Calculated properties

When AgCuTlInTe4 (I-4) is calculated with PBEsol (remark: without LO-TO splitting), the highest zone-center phonon is 174 cm⁻¹.
We ran HISS on Ge3Si6C (Cm) (under uniaxial strain of +3% in the [001] direction) and found that its calculated band gap is 0.83 eV.
When Ge3Si11 (R3m) is calculated with PET-OMAD-S (machine-learned potential), the bulk modulus is 83 GPa.
When Ti2GaN MAX phase (cell parameters taken from Ti2AlN) is calculated with r2SCAN, the phonon-limited resistivity at 300 K is 22.4 μΩ cm.
We ran rev-vdW-DF2 on HfZrS2Se2 (C2/m) and found that its calculated band gap is 0.42 eV.
When tetragonal SRO (I4/mcm) is calculated with AM05, the density of states within about 0.2 eV of the Fermi level is 0.551 states/eV per atom, the spin polarisation near the Fermi level is -14.01 % and the largest spin moment on one atom is 1.095 μB. In the lab, SrRuO3 (Pnma) shows an ordered moment of 1.4 μB (for Ru, neutron powder diffraction).
When SrYAgSe3 (strontium yttrium silver selenide) (Cmcm) is calculated with HSE06, the volume is 25.8 Å³ per atom.
We ran rVV10 on TlSrFCl2 (P21/m) (cell parameters taken from TlCdFCl2) and found that its calculated band gap is 3.89 eV.
When CdGaAlSSe3 (P1) is calculated with TM, the calculated band gap is 2.29 eV.
We ran PBEsol on 2H-ScCuO2 (P63/mmc) (-3% uniaxial strain along [1-100], other dimensions held) (remark: without LO-TO splitting) and found that its highest zone-center phonon is 761 cm⁻¹.
When InGa2AlSbAs3 (Amm2) is calculated with SCAN (remark: doubtful: it includes the strain energy of another functional's geometry), the formation energy is -0.30 eV per atom.
We ran r2SCAN on Sn4AsBr5 (C2/m) and found that its electron effective mass is 0.20 electron masses.